Q: What does r2SCAN give for Zr3Co2Cu (P4/mmm)?
A: The V/N is 16.3 Å³/atom.

Task: estimate the PBEsol result for PbGe2S3 (P2_1/m, #11).
Answer: V/N 21.5 Å³/atom

Task: estimate the PBEsol result for Mn13CoIr2 (P4/mmm) (remark: doubtful).
Answer: V/N 11.2 Å³/atom

Task: estimate the SevenNet-0 (machine-learned potential) result for Li3TaO4 (I-43m, #217).
Answer: V/N 9.7 Å³/atom
In experiments on Li3TaO4 (C2/c), the volume is 9.43 Å³/atom (293 K, diffraction).

Q: What does SCAN+rVV10 give for CoCl2 (P-3m1, #164)?
A: The V/N is 20.4 Å³/atom.
Experiment gives CoCl2 (R-3m) a volume of 21.09 Å³/atom (diffraction).

Task: estimate the PBEsol+SOC result for Rh2CuGe (Fm-3m, #225).
Answer: V/N 12.9 Å³/atom

Q: What does EAM (force field) give for Mg2ZrCu (I4/mmm, #139)?
A: The V/N is 18.9 Å³/atom.

Task: estimate the r2SCAN+D3(BJ) result for SnO (Pmn21).
Answer: V/N 19.2 Å³/atom
When SnO (P4/nmm) is measured, the volume is 17.46 Å³/atom (diffraction).

Q: What does PBEsol give for Sr2Cu2O5 (Pbam, #55) (uniaxial strain ε = +2.4% along [100])?
A: The V/N is 12.2 Å³/atom.

Q: What does r2SCAN give for V2Co4PtGeSi4 (I4mm) (at 10 GPa)?
A: The V/N is 11.2 Å³/atom.

Q: What does PET-MAD-S 1.6 (machine-learned potential) give for IrSn2 (Fm-3m, #225) ((001)-plane biaxial strain: -0.8%)?
A: The V/N is 21.4 Å³/atom.
In experiments on unstrained IrSn2 (Fm-3m), the volume is 21.22 Å³/atom (diffraction).

Task: estimate the LDA result for IrTe6I3 (R-3c).
Answer: V/N 32.4 Å³/atom